First-principles data

When RuIr2NbO8 (ruthenium iridium niobium oxide) in Cmm2, No. 35 is calculated with PBEsol, the cell length a is 6.443 angstrom, the b is 6.563 angstrom, the c lattice constant is 6.166 angstrom, the D_calc is 8.998 g/cm3, the nearest-neighbor distance averaged over all atoms is 1.969 angstrom and the min. Ir–1NN distance is 1.967 angstrom. We ran PBEsol on Mg2ScPO2 in I4/mmm, No. 139 (at 4 GPa) and found that its cell length a is 3.812 angstrom, its c lattice constant is 10.75 angstrom, its D_calc is 3.327 g/cm3 and its nearest-neighbor distance averaged over all atoms is 2.129 angstrom. We ran PBE on Ag2S (silver sulfide) in Fm-3m, No. 225 and found that its cell length a is 6.240 angstrom, its D_calc is 6.774 g/cm3 and its nearest-neighbor distance averaged over all atoms is 2.702 angstrom. In the lab, it shows a = 6.269 Å (high argentite, cubic) and a density of 6.68 g/cm³ (high-argentite, I, cubic, 873 K, X-ray density). We ran PBEsol on ZrGe2 (zirconium germanide) in Cmcm, No. 63 (+2.4% uniaxial deformation along [100]) and found that its cell length a is 3.883 angstrom, its b is 14.78 angstrom, its c lattice constant is 3.743 angstrom, its D_calc is 7.310 g/cm3, its nearest-neighbor distance averaged over all atoms is 2.688 angstrom and its min. Zr–1NN distance is 2.771 angstrom. When ZrGe2 (Cmcm) is measured, a = 3.789, b = 14.975, c = 3.761 Å (cell quoted from the structure determination in Acta Cryst. 10, on the paper's own axes).